monoclinic AlNbO<sub>4</sub> (space group C2/m, #12) / HSE06@PBE / computed E<sub>g</sub>^dir: 5.857 eV
ZnSnPAs (space group I212121) / HSE06@PBE / computed E<sub>g</sub>^dir: 0.829 eV
Pb<sub>3</sub>NbPO<sub>8</sub> (space group R3m, #160), constrained to the Pb<sub>3</sub>VPO<sub>8</sub> lattice / r²SCAN / computed E<sub>g</sub>^dir: 3.393 eV
YGaAl<sub>2</sub>O<sub>6</sub> (space group R3, #146) / PBE / computed E<sub>g</sub>^dir: 4.426 eV
Ga<sub>2</sub>AlAs<sub>3</sub> (space group Imm2, #44), uniaxial [010] strain of +1.6% / GW (G0W0 from PBEsol) / computed E<sub>g</sub>^dir: 1.580 eV
orthorhombic CaCl<sub>2</sub> (space group Pnnm, #58), +2% equibiaxial strain in (100), other strain components zero / HSE06 / computed E<sub>g</sub>^dir: 6.898 eV; vs lab value: unstrained CaCl2 (Pnnm): band gap = 10.5 eV (single crystal, XPS and quantum yield)
Ba<sub>3</sub>SnTi<sub>2</sub>O<sub>9</sub> (space group P4/mmm, #123), pressurized to 4 GPa / PBE / computed E<sub>g</sub>^dir: 2.017 eV
Sr2SnTiO6 (space group P4/mmm) / HSE06 / computed E<sub>g</sub>^dir: 3.844 eV
SrTiO<sub>3</sub> (space group P4mm, #99) / PBEsol / computed E<sub>g</sub>^dir: 2.303 eV; vs lab value: SrTiO3 (cubic perovskite, Pm-3m): smallest direct gap = 3.75 eV (Γ-Γ)
CsKMgSe<sub>2</sub> (space group P-4m2, #115) / GW (G0W0 from PBE) / computed E<sub>g</sub>^dir: 3.141 eV
m-ZrO<sub>2</sub>, -2% equibiaxial strain in (001) / PBEsol / computed E<sub>g</sub>^dir: 3.754 eV; vs lab value: unstrained ZrO2 (monoclinic, P21/c): smallest direct gap = 5.3 eV (electron energy loss spectroscopy)
magnesite (MgCO<sub>3</sub>) / GLLB-SC / computed E<sub>g</sub>^dir: 8.914 eV
Li<sub>3</sub>LaBi<sub>2</sub> (space group P-3m1, #164), +2% equibiaxial strain in (0001), other strain components zero / PBEsol (remark: doubtful: the gap is so narrow that the bands may be crossed or inverted) / computed E<sub>g</sub>^dir: 0.658 eV
InSbSe<sub>2</sub>Te (space group R3m, #160) / HSEsol / computed E<sub>g</sub>^dir: 1.206 eV
Cs<sub>3</sub>NbO<sub>8</sub> (space group I-42m, #121) / revTPSS / computed E<sub>g</sub>^dir: 3.086 eV
rutile SnO<sub>2</sub> / GW (G0W0 from LDA) / computed E<sub>g</sub>^dir: 2.258 eV; vs lab value: band gap = 3.6 eV (bulk)